FeB2O4 (R-3) by r2SCAN+U → volume 8.6 Å³/atom
Th2FeP2 (P63/mmc, No. 194) by r2SCAN+rVV10 → volume 21.0 Å³/atom
SrHgSe2 (Pmc21, No. 26) by r2SCAN+rVV10 → magnetic moment 0.00 μB/atom
MnFe2O4 (Imma, No. 74), transition: Curie by r2SCAN+U fit to orders, Monte Carlo → Curie temperature by the fit to orders 786 K [measured: MnFe2O4 (spinel): Curie temperature = 573 K (bulk)]
CrFe2Co2B5 (P21/m, No. 11) by r2SCAN meta-GGA → energy above competing phases 18 meV/atom, cohesive energy 5.61 eV/atom, states at Fermi level 0.35 per eV per atom
Si5Te8I2Br2 (P1, No. 1) by r2SCAN+D4 → volume 36.9 Å³/atom
Lu3Al5O12 (Ia-3d) by HSE06 hybrid DFT → theoretical band gap 6.63 eV [measured: optical gap = 7.28 eV (8 K, host exciton peak)]
BaSnF4 (P4/nmm, No. 129), ion: F, by: vacancy by the learned potential PET-MAD (on structures that it relaxed and DFT didn't) → migration barrier for F by vacancies, by a learned potential 0.14 eV
ordered Mg0.5Zn0.5S (Pna21, No. 33) by HSE06 hybrid DFT → magnetic moment 0.00 μB/atom
SrHgHf2O6 (R32, No. 155) by r2SCAN meta-GGA → formation energy -2.99 eV/atom
KRuO2F (I41/a, No. 88) by r2SCANh → largest atomic moment 0.96 μB, magnetisation 0.00 T
ordered Cs0.2Li0.8F (F-43m, No. 216) by HSE06 hybrid DFT → theoretical band gap 8.02 eV
perovskite BaUS3 by GGA-PBE → magnetic moment 0.40 μB/atom
LaRh (Cmcm, No. 63) by GGA-PBE → density 8.39 g/cm³, energy above competing phases -35 meV/atom, cohesive energy 5.69 eV/atom, states at Fermi level 0.39 per eV per atom
monoclinic BiMnO3 (C2/c, No. 15) by r2SCAN meta-GGA → largest atomic moment 3.80 μB, magnetisation 0.76 T, size of the spin polarisation at Fermi level 100 %, lead of parallel spins over the best other order 50 meV per magnetic atom [measured: saturation moment per atom = 0.72 μB (monoclinic distorted perovskite, ceramic, 5 K, magnetometry); BiMnO3 (monoclinic perovskite, C2): ordered moment = 3.2 μB (for Mn, 20 K, neutron powder diffraction)]
VReBr6 (P31m, No. 157) by r2SCAN+U+rVV10 → density 5.28 g/cm³, energy above competing phases 16 meV/atom
ZnAl2HfN4 (P63mc, No. 186) by r2SCAN meta-GGA → theoretical band gap 2.61 eV
Y2NiCrO6 (P21/c, No. 14) by r2SCAN+U → largest atomic moment 1.67 μB, magnetisation 0.00 T, lead of parallel spins over the best other order -7.2 meV per magnetic atom
CaGdTi3N5 (R3m) by r2SCAN meta-GGA → bulk modulus 218 GPa
Rb2CuScCl6 (Fm-3m) by HSE06 hybrid DFT → theoretical least direct gap 3.75 eV
RbAu (I41md, No. 109) by GGA-PBE → magnetic moment 0.00 μB/atom
GdAgSi (P-6m2, No. 187) by r2SCAN meta-GGA → magnetic moment 2.47 μB/atom
SrCo2H6 (P-31m, No. 162) by r2SCAN meta-GGA → formation energy -0.27 eV/atom
vacancy-ordered double perovskite Cs2HfI6 by HSE06 hybrid DFT → theoretical band gap 3.18 eV
BaLa2O4 (Fd-3m, No. 227), non-spin-polarized by r2SCAN meta-GGA → density 5.51 g/cm³, cohesive energy 6.45 eV/atom
Mn2F5 (C2/c, No. 15) by r2SCAN meta-GGA → volume 13.2 Å³/atom
LiLa2BiO6 (P21/c) by r2SCAN meta-GGA (remark: the crystal is unstable) → energy to give off O2 0.90 eV per molecule
ScIrSi2 (Pnma, No. 62) by r2SCAN meta-GGA → theoretical band gap 0.00 eV
CrTiSbO6 (P42nm, No. 102) by r2SCAN meta-GGA → magnetic moment 0.00 μB/atom
kagome KV3Sb5 by r2SCAN+rVV10 → formation energy -0.30 eV/atom
GeCl2 (Pnma, No. 62) by r2SCAN meta-GGA → electronic permittivity by r2SCAN 4.39
BaNb2O6 (P4/mmm, No. 123) by r2SCAN meta-GGA → magnetic moment 0.00 μB/atom